First-principles data

Formula & Space group & System & measured & Theory & Result \\
\hline
zinc-blende GaP & F-43m & - & band gap = 2.2 eV (zincblende, 300 K) & r2SCAN & calculated band gap 1.91 eV \\
rhombohedral Sb$_{2}$SeTe$_{2}$ & #160 & - & Sb2SeTe2 (R-3m): bulk modulus = 44 GPa (powder, high-pressure X-ray diffraction) & MACE-MPA-0+D3(BJ) (machine-learned potential) & bulk modulus B 38 GPa \\
rhombohedral GeTe & - & +2% biaxial strain in the (0001) plane & unstrained GeTe (Fm-3m): volume = 27.16 Å³/atom (diffraction) & PBEsol & cell volume per atom 26.6 Å^3/atom \\
monoclinic PtMnGeSi & #4 & - & - & r2SCAN & magnetic moment per atom 0.56 μB per atom \\
hexagonal Pb$_{2}$Os$_{3}$Y & #191 & at 3 GPa & - & PBE & cell volume per atom 20.4 Å^3/atom \\
Ge2SiC & P-4m2 & +2% biaxial strain in the (100) plane & - & r2SCAN & cell volume per atom 16.9 Å^3/atom \\
tetragonal LiAgO & #123 & at 2.5 GPa & - & PW91 & cell volume per atom 12.0 Å^3/atom \\
trigonal Sc$_{2}$YLaO$_{6}$ & #164 & - & - & PBE & harmonic average of the effective mass of holes over crystal directions 1.652 m₀ \\
tetragonal InAg & #123 & +3.6% biaxial strain in the (001) plane, other dimensions held & - & PBE & minimum optical phonon frequency ω$_{min}$ at the Γ point (imaginary modes negative) 64.22 cm-1 \\
Mg2TiGeO6 & R3 & +0.5% biaxial strain in the (0001) plane & - & BLYP & harmonic average of the effective mass of holes over crystal directions 1.758 m₀ \\
tetragonal HgCu$_{2}$SiTe$_{4}$ & #121 & at 4 GPa & HgCu2SiTe4 (stannite, I-42m) at ambient pressure: density = 6.551 g/cm³ (300 K, X-ray); HgCu2SiTe4 (tetragonal, I-42m) at ambient pressure: a = 6.092, c = 11.831 Å & PBEsol & lattice parameter a 5.983 Å; unit-cell edge length c 11.51 Å; ρ$_{calc}$ 6.980 g/cc; nearest-neighbor distance averaged over all atoms 2.527 Å; Hg-site bond length averaged over the 4 nearest neighbours 2.767 Å \\
trigonal GaAlAs$_{2}$ & #164 & - & - & LDA & heat of formation 0.00 eV atom⁻¹ \\
monoclinic Sr$_{2}$SO$_{5}$ & #12 & - & - & r2SCAN & effective mass of electrons 0.53 m₀ \\
tetragonal BaO$_{2}$ & #139 & on the lattice of SrO2 & - & PBE & minimum optical phonon frequency ω$_{min}$ at the Γ point (imaginary modes negative) 204.9 cm-1 \\
orthorhombic InS & #62 & - & volume = 23.28 Å³/atom (diffraction) & r2SCAN & cell volume per atom 23.4 Å^3/atom \\
trigonal W$_{2}$S$_{3}$Te & #156 & -3.6% uniaxial strain along [1-100], other dimensions held & - & GLLB-SC & calculated lowest direct band-gap energy E$_{dir}$ 1.504 eV \\
Ta2AlGe & Immm & - & - & PET-OMAD-S (machine-learned potential) & bulk modulus B 156 GPa \\
monoclinic TiZrHf$_{2}$O$_{8}$ & #10 & - & - & WC & calculated band gap 2.35 eV \\
CuPt-ordered AlInP$_{2}$ & - & -2.4% biaxial strain in the (0001) plane & In0.5Al0.5P (zincblende random alloy, F-43m): smallest direct gap = 2.6 eV (film, low-temperature optical absorption) & PW91 & calculated lowest direct band-gap energy E$_{dir}$ 1.778 eV \\
monoclinic Mo$_{5}$ZrN$_{6}$ & #12 & +2% biaxial strain in the (010) plane & - & PBE & DOS near E$_{F}$ (about ±0.4 eV) 0.422 states/eV per atom \\
Li2HfWO6 & C2 & +0.8% uniaxial strain along [001] & - & PBE & largest O–ligand distance in the first coordination shell 2.157 Å; average strain perpendicular to the loading direction 0.029 % \\
monoclinic Al$_{2}$GaInN$_{4}$ & #6 & +2.4% biaxial strain in the (010) plane & - & PET-MAD-S 1.6 (machine-learned potential) & cell volume per atom 12.3 Å^3/atom \\
rock salt CdS & - & - & CdS (F-43m): volume = 24.81 Å³/atom (diffraction) & PBE & cell volume per atom 20.9 Å^3/atom \\
trigonal Ni$_{2}$Rh & #164 & - & - & PBE & magnetic moment per atom 0.72 μB per atom \\